Calculated properties

We ran r2SCAN+rVV10 on Bi2 Cl1 O2 Se1 in No. 129 and found that its G-modulus is 26 GPa and its Young's modulus is 69 GPa. When Pd1 Te3 in No. 186 is calculated with r2SCAN+rVV10, the G-modulus is 12 GPa and the Young's modulus is 33 GPa. When Ti36N43 in R3 is calculated with r²SCAN, the G-modulus is 164 GPa and the Young's modulus is 399 GPa. When Cd1 F4 H10 Ni12 O16 in No. 12 is calculated with r2SCAN+U, the G-modulus is 36 GPa and the Young's modulus is 95 GPa. We ran r2SCAN+rVV10 on Na3 Si1 Te3 in No. 14 and found that its G-modulus is 11 GPa and its Young's modulus is 28 GPa. We ran r2SCAN+rVV10 on Ag1 Au3 Bi2 in No. 166 and found that its G-modulus is 27 GPa and its Young's modulus is 74 GPa. When Al6 Mg1 Na1 Te10 in No. 1 is calculated with r2SCAN+rVV10, the G-modulus is 15 GPa and the Young's modulus is 36 GPa. When Hg2 O4 S3 in No. 11 is calculated with r2SCAN+rVV10, the G-modulus is 20 GPa and the Young's modulus is 54 GPa. We ran r²SCAN on Ba2 Ca1 Cs1 Ge4 in No. 59 and found that its G-modulus is 17 GPa and its Young's modulus is 42 GPa. We ran r²SCAN on Ca3 Ge5 La2 in No. 63 and found that its G-modulus is 39 GPa and its Young's modulus is 95 GPa. When O5 Pd4 Sr1 in No. 87 is calculated with PBEsol, the G-modulus is 26 GPa and the Young's modulus is 73 GPa. As measured, Fe2 Mg1 O4 (alloy, Fd-3m) has a shear modulus of 80.1 GPa (ultrasonics at 300 MPa). We ran r²SCAN on Fe2 Mg1 O4 in No. 74 and found that its G-modulus is 82 GPa and its Young's modulus is 215 GPa.